First-principles data

vdW-DF-C09 gives LuSeCl [F-43m] a V/N of 23.9 Å³/atom.
PBEsol+D3 gives tetragonal H4NBr ([100] axis strained uniaxially by -0.75%) a V/N of 9.8 Å³/atom. Experiment gives unstrained H4NBr (P4/nmm) a volume of 11.70 Å³/atom (diffraction).
rMS-RPBEl predicts that Al2NP [Pmn21] (-1.5% equibiaxial strain in (001)) has a V/N of 14.6 Å³/atom.
DFT (LDA) predicts that Li2CdZnSb2 [R3m] has a V/N of 22.0 Å³/atom.
DFT-r2SCAN gives CuAgHgSnSe4 [I-4] a V/N of 26.3 Å³/atom.
optB88-vdW gives LiMgLaPd2 [F222] a V/N of 20.6 Å³/atom.
vdW-DF-C09 predicts that ScGa2AlSb4 [C2/m] has a V/N of 24.5 Å³/atom.
DFT-r2SCAN predicts that Ba4N2HBr [R-3m] has a V/N of 26.7 Å³/atom.
vdW-DF3-opt1 predicts that alpha-N [Pa-3] (external pressure of 3 GPa) has a V/N of 15.0 Å³/atom.
optB88-vdW predicts that TlBiSe2 [R3m] has a V/N of 31.2 Å³/atom.
TPSS gives HfReSi [P-62m] a V/N of 15.6 Å³/atom.
MS-PBEl predicts that LaHf2Zn [P4/mmm] has a V/N of 22.3 Å³/atom.